First-principles data

Q: What does DFT-HSE06 give for Mn(SeO₃)₂ in P2₁/c?
A: The phonon mean free path at 50% cumulative lattice thermal conductivity at 300 K (BTE, HSE06) is 69.1 nm and the four-phonon scattering fraction for heat-carrying phonons at 300 K (BTE, HSE06) is 8.1 %.

Task: estimate the DFT-HSE06 result for Bi3SbO7 in P-1.
Answer: valence band complexity factor Nv*K* from HSE06 2.3, smallest eigenvalue of the HSE06 hole effective mass tensor 2.20 m_0, largest principal hole effective mass (HSE06) 4.64 m_0, smallest HSE06 direct gap between the top two valence bands near the band edge 0.08 eV, assured hole complexity factor calculated with the HSE06 hybrid functional 2.2 and assured DOS mass md* for holes from HSE06 4.35 m_0

Task: estimate the r2SCAN+rVV10 result for 3R-TaS₂.
Answer: V/N 20 Å3/atom
When TaS2 (Fmm2) is measured, the volume is 35.06 Å³/atom (diffraction).

Task: estimate the r2SCAN+rVV10 result for Y₄InTe₃ (yttrium indium telluride) in Cmmm.
Answer: V/N 29 Å3/atom

Q: What does Boltzmann equation in the hybrid HSE06 give for GaAlAsP in R3m?
A: The relative coherence contribution to the lattice thermal conductivity at 300 K (BTE, HSE06) is 0.14 %, the ratio of κL along the most conductive direction to that along the least conductive at 300 K (Boltzmann transport, HSE06) is 1.13, the κL along the lowest-κ direction at 300 K (HSE06, BTE) is 46.96 W/m·K, the HSE06-BTE average phonon linewidth normalized by frequency at 300 K is 0.46 %, the average lattice thermal conductivity at 300 K from the Boltzmann transport equation (HSE06) is 51.18 W/m·K and the directionally averaged HSE06 κL at 300 K with 20 nm grains is 6.84 W/m·K.

Q: What does r2SCAN+rVV10 give for intermetallic Pd₅Cd₃ in I4/mmm?
A: The formation energy from the elements is -0.4 eV per atom.

Q: What does DFT-r2SCAN give for Th₃B₂C₃ in P2/m?
A: The formation energy from the elements is -0.5 eV per atom.

Q: What does DFT-HSE06 give for Zn₂Sn₂Sb₃P in C2?
A: The calculated smallest direct gap is 0.62 eV.

Q: What does DFT-r2SCAN give for Ca₂HoMoO₆ (calcium holmium molybdenum oxide) in P2₁/c?
A: The V/N is 13 Å3/atom.

Q: What does r2SCAN+U, Reuss's bound at 300 K give for Na4Cu3FeO8 in R-3m?
A: The bulk modulus at 300 K (Reuss average, r2SCAN+U) is 116.6 GPa.

Task: estimate the DFT-HSE06 result for pyrochlore Ca₂Ta₂O₇.
Answer: formation energy from the elements -3.1 eV per atom

Q: What does r2SCAN+rVV10 give for the ordered CdTe₀.₂₅Se₀.₇₅(100) surface in P4̄3m?
A: The E_surf is 0.5 J m⁻².

Q: What does DFT-r2SCAN give for intermetallic YPdTl in P6̄2m?
A: The shear modulus μ is 29 GPa and the Young modulus is 78 GPa.

Task: estimate the r2SCAN+rVV10 result for the (211) surface of La2ReO5 in I4/m.
Answer: E_surf 1.0 J m⁻²

Task: estimate the DFT-r2SCAN result for Cu₂CdZn₃Ga₂S₈ in P1.
Answer: formation energy from the elements -0.8 eV per atom

Q: What does optB86b-vdW give for intermetallic Y₃Mg₂Ru in P4/mmm?
A: The formation energy from the elements is -0.2 eV per atom.